First-principles data

Task: estimate the PET-MAD-S 1.6 (machine-learned potential) result for SnLi3 [#225].
Answer: formation energy -0.42 eV per atom

Task: estimate the MN12-SX result for RuCrP [#62] ((001) in-plane biaxial strain of +2.4%).
Answer: theoretical smallest direct gap 0.619 eV and largest spin moment on one atom 3.674 μB

Q: What does DD-RSH-CAM give for WBi2O6 [#12]?
A: The theoretical smallest direct gap is 3.693 eV.

Q: What does PET-OMat-S (machine-learned potential) give for InCu6Ni [#187]?
A: The lowest optical phonon at the zone centre (negative if imaginary) is 83.53 cm⁻¹.

Task: estimate the r2SCAN+D3(BJ) result for Nb5Se2 [#139].
Answer: formation energy -0.53 eV per atom

Q: What does DFT-r2SCAN give for AlPtCr [#194] (remark: not the ground state)?
A: The elastic constant C13 is 73.33 GPa, the elastic constant C33 is 234.3 GPa, the elastic constant C44 is 37.48 GPa, the largest spin moment on one atom is 3.406 μB, the Poisson's ratio (Hill average) is 0.325 and the longitudinal speed of sound in a polycrystal is 4.789 km/s.

Q: What does GW (G₀W₀@PBEsol) give for GaAl2PAs2 [Imm2] (-1% biaxial strain in the (100) plane)?
A: The theoretical band gap is 1.93 eV.

Task: estimate the HSEsol result for Sn3S2Se4 [#156].
Answer: theoretical band gap 1.28 eV

Q: What does DFT-PBEsol give for Ag2RaSiSe4 [#23]?
A: The hole mass (harmonic mean over directions) is 0.321 m_e.

Q: What does DFT-r2SCAN give for Mn2LaBaS5 [#123] ((001) in-plane biaxial strain of +1.5%)?
A: The density of states within about 0.2 eV of the Fermi level is 0.145 states/eV per atom, the spin polarisation near the Fermi level is 95.15 % and the largest spin moment on one atom is 3.972 μB.

Q: What does DFT (LDA) give for Ge2H12B2N2 [#14]?
A: The mean electron effective mass is 0.72 electron masses.

Task: estimate the rSCAN result for SrBF5 [#31] (remark: doubtful: it includes the strain energy of another functional's geometry).
Answer: formation energy -3.63 eV per atom

Q: What does DFT-PBEsol give for TaNi4 [I4/m]?
A: The volume is 11.6 Å³ per atom.

As measured, C2H6Zn (P21/c) has b = 7.497 Å (single crystal, 150 K, single-crystal X-ray diffraction, on the paper's own axes).
Q: What does HSE06+D3 give for C2H6Zn [P21/c]?
A: The lattice constant b is 6.827 Å, the density is 1.768 g/cm³, the mean distance to the nearest neighbour is 1.187 Å, the β of the conventional cell is 119.4 °, the shortest distance from Zn to its first shell of neighbours is 1.936 Å and the longest distance from Zn to its first shell of neighbours is 1.936 Å.

Q: What does DFT-r2SCAN give for TaMoVO6 [#102] (remark: not the ground state; doubtful)?
A: The density is 7.140 g/cm³, the mean distance to the nearest neighbour is 1.951 Å, the lattice constant a is 4.818 Å, the lattice constant c is 8.492 Å and the mean distance from the Mo site to its 6 nearest neighbours is 2.034 Å.

Task: estimate the DFT-HSE06 result for CdAu4Hf [#12] (constrained to the HfAu4Zn lattice).
Answer: density of states within about 0.2 eV of the Fermi level 0.253 states/eV per atom

Q: What does GW (G₀W₀@HSE06) give for GaAl2Sc2N5 [#166]?
A: The theoretical band gap is 2.69 eV.

Task: estimate the r2SCAN+D3(BJ) result for VTiSe3Te [Cm].
Answer: spin polarisation near the Fermi level 64.39 % and largest spin moment on one atom 1.513 μB

Task: estimate the DFT-r2SCAN result for KIn2GaI4 [P2/m].
Answer: volume 41.5 Å³ per atom

Q: What does GLLB-SC give for Al4SiC4 [#186]?
A: The mean electron effective mass is 0.35 electron masses.

Task: estimate the optPBE-vdW result for V4Os3Co [P4/mmm].
Answer: net magnetic moment 0.20 μB per atom

Task: estimate the DFT-r2SCAN result for WMoP2Sb2 [Cm] (+2.4% biaxial strain in the (001) plane).
Answer: lattice constant a 12.33 Å, lattice constant b 3.364 Å, lattice constant c 5.355 Å, density 8.750 g/cm³, mean distance to the nearest neighbour 2.522 Å and shortest distance from W to its first shell of neighbours 2.508 Å

Experiment gives TaBiBa2O6 (R-3) a band gap of 3.2 eV (film, 40 nm, optical absorption).
Q: What does DD-RSH-CAM give for rhombohedral double perovskite TaBiBa2O6 (under 4 GPa)?
A: The theoretical smallest direct gap is 4.120 eV and the median energy of the optical transitions is 8.917 eV.

Q: What does MACE-MPA-0 (machine-learned potential) give for Bi7SnCu4Ni2 [#6] (remark: without LO-TO splitting)?
A: The highest zone-center phonon frequency is 152 cm⁻¹.

Task: estimate the SOGGA result for O [P42/mnm] (at 2 GPa).
Answer: net magnetic moment 1.00 μB per atom

Q: What does DFT-r2SCAN give for SnTiMg4O8 [#2] (under biaxial strain of -1.5% in the (001) plane, other dimensions fixed)?
A: The mean electron effective mass is 1.25 electron masses.

When unstrained CuCN2 (Cmcm) is measured, the volume is 10.86 Å³/atom (diffraction).
Q: What does MACE-MPA-0 (machine-learned potential) give for CuCN2 [#166] (-4.5% axial strain in the [0001] direction)?
A: The volume is 10.1 Å³ per atom.

Q: What does DFT-PBEsol give for Al5Cu3NiIr [#99]?
A: The density of states within about 0.2 eV of the Fermi level is 0.303 states/eV per atom, the elastic constant C12 is 135.8 GPa and the elastic constant C44 is 110.8 GPa.

Q: What does DFT-PBEsol give for GaAgSe2O8 [#12] (+2.4% axial strain in the [001] direction)?
A: The energy relative to the unstrained cell is 0.451 meV/atom and the uniaxial stress, positive in tension is 0.752 GPa.

Task: estimate the r2SCAN+rVV10 result for In2O3 [#36] ((001) in-plane biaxial strain of +1.5%) (remark: doubtful).
Answer: hole mass (harmonic mean over directions) 2.097 m_e

Task: estimate the HSEsol result for C6N6O3 [#14] (under 4 GPa).
Answer: theoretical band gap 4.75 eV

Task: estimate the rVV10 result for C23H11F5Se2S2 [P-1].
Answer: lowest optical phonon at the zone centre (negative if imaginary) 37.39 cm⁻¹